| Crystal | Space group | System | Functional | Average volume per atom [A^3/atom] | experiment |
|---|---|---|---|---|---|
| Bi2O2Se | I4/mmm | -0.8% uniaxial strain along [001] | PBE+D3(BJ) | 18.3 | unstrained Bi2O2Se (I4/mmm): volume 18.49 Å³/atom (diffraction) |
| Sc₅AlIn₂N₈ | P2 | biaxially strained by -0.75% in the (001) plane | DFT-PBEsol | 11.1 | - |